Task: estimate the HSE06+D3(BJ) result for C₁₈H₁₂N₄ (space group P1̄) (under an applied pressure of 2 GPa).
Answer: calculated smallest direct gap 1.969 eV and direction-averaged hole mass m_h (harmonic mean) 0.548 m₀

Q: What does HSE06@PBE give for MgPbSeTe (space group Pmm2)?
A: The calculated smallest direct gap is 0.669 eV.

Q: What does LC-ωPBE give for antimony(V) chloride (space group P2₁/c)?
A: The calculated smallest direct gap is 8.519 eV.

Task: estimate the rVV10 result for W₂N₃I₃ (space group Pm) (with the lattice vectors of U₂N₃I₃) (remark: doubtful: the gap is so narrow that the bands may be crossed or inverted).
Answer: calculated smallest direct gap 0.573 eV

Q: What does TPSSh give for Ag₂TiS₂Te (space group Cmc2₁)?
A: The calculated smallest direct gap is 1.567 eV.

Q: What does GW (G0W0 from r2SCAN) give for coesite (silicon dioxide) ((100)-plane biaxial strain: -2%)?
A: The calculated smallest direct gap is 9.465 eV and the median optical excitation energy is 17.19 eV.
In experiments on unstrained SiO2 (P42/mnm), the optical gap is 8.75 eV (single crystal, 290 K, optical absorption threshold).

Q: What does vdW-DF3-opt2 give for ordered Si₀.₇₅Ge₀.₂₅C (space group Amm2) (under an applied pressure of 12 GPa)?
A: The calculated smallest direct gap is 2.514 eV.

Task: estimate the HSE result for In3Ga2As3Sb2 (space group Imm2) (-1.5% uniaxial strain along [010]).
Answer: calculated smallest direct gap 0.281 eV

Task: estimate the HSE06@PBE result for ordered Cd₀.₅Zn₀.₅S (space group P4̄m2) ((110)-plane biaxial strain: -1.6%).
Answer: calculated smallest direct gap 2.489 eV

Task: estimate the HSE result for SrCaSc4O8 (space group Amm2) (on the lattice of SrCaY4O8).
Answer: calculated smallest direct gap 4.717 eV

Task: estimate the SCAN0 result for NaClF (space group I4/mmm).
Answer: calculated smallest direct gap 4.828 eV

Task: estimate the revM11 result for K₅AuAs₂ (potassium gold arsenide) (space group R3̄m).
Answer: calculated smallest direct gap 5.618 eV